Simulation summary

With DFT (r2SCAN), we obtain for bcc Fe in Im-3m a volume of 11.7 Å³ per atom. Experimentally, it has a volume of 11.76 Å³/atom (298 K, diffraction).
Calculations on a neutral Cd vacancy in a sheet of MgCdCl4 (24-atom cell) with vdW-DF2 yield an electron affinity (EA) of 6.34 eV.
Calculations on bcc W(111) surface (7.3-Å-thick slab) with DFT (PBEsol) yield a density of electronic states g(E) within roughly 0.2 eV on either side of the Fermi level of 0.915 states/eV per atom.
Calculations on a silicon dopant on an antimony site (Si_Sb) (site 3 of 4) in trigonal In₅AlAs₂Sb₄ in P3m1 (1 of 16 replaced) with DFT (PBE) yield a substitution energy of 0.88 eV.
With WC, we obtain for wurtzite SiC(112̄0) surface (7.7 Å film with H-terminated surfaces) (remark: doubtful: it includes the strain energy of another functional's geometry) a surface energy referenced to the bulk and molecular H₂ of -0.040 J m⁻².
With DFT (r2SCAN), we obtain for the (001) surface of AlN in Fm-3m (8.1 Å film) a specific surface energy of 1.55 J m⁻².
With DFT-LDA, we obtain for beta-ZrSi(001) surface (5.7-Å-thick slab) a WF of 4.05 eV.
With MACE-MPA-0 (machine-learned potential), we obtain for the neutral antimony vacancy (V_Sb) (site 3 of 4) in trigonal Ga₃PSb₂ in P3m1 (relative to the pure elements, supercell of 36 atoms) an E_f of 1.99 eV.